Computed values

Calculations on a (011)-oriented surface of KZnScTe3 [Cmcm] with DFT-r2SCAN yield a γ_surf of 0.30 J m-2. With r²SCAN+rVV10, we obtain for Ca3PdSb2 [Pnma] an E_f of -1.13 eV/atom. Calculations on ZnScGaO4 [R3m] with DFT-r2SCAN yield a bulk modulus of 185 GPa. Calculations on Mg on Te's site in BaTeS3 [Pnma] with the study of a defect (r²SCAN+rVV10, against HSE06's band edges) yield a defect formation energy for a midgap Fermi level, minimized over the allowed atomic chemical potentials of 1.51 eV and a formation energy of the defect on its preferred site (Fermi level at midgap, most favourable chemical potentials) of 1.51 eV. Calculations on Ca4BiBr5 [C2/m] with DFT-HSE06 yield a computed band gap of 1.80 eV. Calculations on a (0001)-oriented surface of Zr2InC MAX phase with DFT-r2SCAN yield a F adsorption energy (r2SCAN) of -3.311 eV. With DFT-HSE06, we obtain for LuBi2O4I [P4/mmm] a computed smallest direct band-gap energy E_g,dir of 2.75 eV and a computed band gap including spin-orbit coupling of 1.78 eV. Calculations on CuPt-type InGaP2 with r²SCAN+rVV10 yield a bulk modulus of 78 GPa. With r²SCAN+rVV10, we obtain for a (01-1)-oriented surface of K3BiO4 [P-1] (remark: about 0.6 eV more on a face of like energy) a χ (semilocal DFT) of 2.30 eV and a semilocal ionization energy of 4.12 eV. With DFT-HSE06, we obtain for Ca3MgTe4 [Cmmm] a computed smallest direct band-gap energy E_g,dir of 2.42 eV and a computed band gap including spin-orbit coupling of 1.93 eV. With DFT-r2SCAN, we obtain for La4Al2O [I4/mmm] a theoretical density of 5.13 g/cm^3, a decomposition energy ΔE_d (compound minus competing phases) of 128 meV per atom, a cohesive energy of 4.73 eV/atom and a D(E_F) of 0.61 per eV per atom. With r²SCAN+rVV10, we obtain for a (0001)-oriented surface of YRe2 [P63/mmc] a work function of 2.74 eV. With DFT-r2SCAN, we obtain for the (0001) surface of HfNiGa [P-62m] (no spin) a γ_surf of 2.26 J m-2. Calculations on a (0001)-oriented surface of Y5Ge3 [P63/mcm] with RPBE (remark: on (0001), with the saddle 2.17 eV below the gas) yield a RPBE activation energy for N2 dissociation from the gas phase of 0.00 eV. Calculations on Ag2CdGeS4 [Pna21] with DFT-HSE06 yield a computed band gap of 2.01 eV. Experiment gives it a band gap of 2.32 eV (UV/vis/NIR diffuse reflectance). With DFT-r2SCAN, we obtain for Sc2V3O8 [C2/m] an elongation of the crystal's equilibrium form of 1.09, an equilibrium morphology flatness of 1.02, a relative area of the most exposed facet family in the Wulff construction of 32 %, a ⟨γ⟩_Wulff of 1.28 J m-2, a 5 nm particle formation energy of -3.008 eV/atom and an equilibrium morphology sphericity of 0.924. With PBEsol ΔSCF, scaled to measurement, we obtain for scheelite calcium wolframate a lowest Ce³⁺ 4f–5d absorption energy of 3.35 eV. With DFT-r2SCAN, we obtain for CaGa10O16 [R3m] a modulus of rigidity of 61 GPa and a Young's modulus (Y) of 164 GPa. Calculations on LuPt8 [I4/mmm] with DFT-r2SCAN yield an atomic volume of 15.9 Å^3/atom. Calculations on alpha-diboron trioxide with the study of doping limits (r²SCAN, against HSE06's band edges) yield an n-type doping limit below the CBM of 1.61 eV and a p-type doping limit above the VBM of 1.03 eV. Calculations on Ba3W2O9 [R-3c] with DFT-HSE06 yield a static dielectric constant κ of 20.3. With r²SCAN+U, we obtain for a (010)-oriented surface of Li2MnW2O8 [P-1] a γ_surf of 0.84 J m-2. Calculations on BaLa2CoO5 [P4/mbm] with DFT-r2SCAN yield a largest atom-resolved magnetic moment of 2.43 μ_B and a magnetization of 0.25 T. Calculations on PuMgRhIn3 [Pmma] with DFT-r2SCAN yield a theoretical density of 8.95 g/cm^3, a decomposition energy ΔE_d (compound minus competing phases) of -20 meV per atom, a cohesive energy of 3.44 eV/atom and a D(E_F) of 0.53 per eV per atom. With DFT-HSE06, we obtain for lithium indate [R-3m] a computed smallest direct band-gap energy E_g,dir of 4.10 eV and a computed band gap including spin-orbit coupling of 3.98 eV. Measurements on LiInO2 (I41/amd) find an optical gap of 4.0 eV (from a Tauc plot, at an unstated temperature, by diffuse reflectance, on a powder). With DFT-r2SCAN, we obtain for Ag3Hg2In3Te8 [P-4] a modulus of rigidity of 14 GPa and a Young's modulus (Y) of 38 GPa. Calculations on Ag16HfSn7Te16Se8 [Pm] with r²SCAN+rVV10 yield an atomic volume of 30.9 Å^3/atom. Calculations on NaFe6Ge6 [Immm] with DFT-r2SCAN yield a net magnetization of 0.00 μ_B/atom. Calculations on the dilute limit of As doping in nickel monosilicide [Pmmn] with DFT-r2SCAN yield an As solution energy E_sol of 1.09 eV, an enthalpy of solution of As at saturation of 1.18 eV and a volume change per As solute atom of 4.1 Å³. With r²SCAN+rVV10, we obtain for a (01-18)-oriented surface of MgInPSe [R3m] a γ_surf of 0.73 J m-2. Calculations on LiPtIn4 [I4/mcm] with r²SCAN+rVV10 yield an elongation of the crystal's equilibrium form of 1, an equilibrium morphology flatness of 1.04, a relative area of the most exposed facet family in the Wulff construction of 30 %, a ⟨γ⟩_Wulff of 0.84 J m-2, a 5 nm particle formation energy of -0.274 eV/atom and an equilibrium morphology sphericity of 0.98. With DFT-HSE06, we obtain for Th3Sn2N2 [C2/m] a computed band gap of 0.00 eV.